DFT results

At the MACE-MPA-0 (machine-learned potential) level, In4P3As (Amm2) (-1% uniaxial strain along [001]) shows a V/N of 27 Å³ per atom.
According to r²SCAN, Pb2HfZrO6 (P4/mmm, No. 123) has a V/N of 14 Å³ per atom.
According to r²SCAN, InBi (Pm-3m, No. 221) has a V/N of 29 Å³ per atom. As measured, InBi (P4/nmm) has a volume of 29.88 Å³/atom (diffraction).
According to r²SCAN, ScSr2NbO6 (P4/mmm, No. 123) has a V/N of 13 Å³ per atom.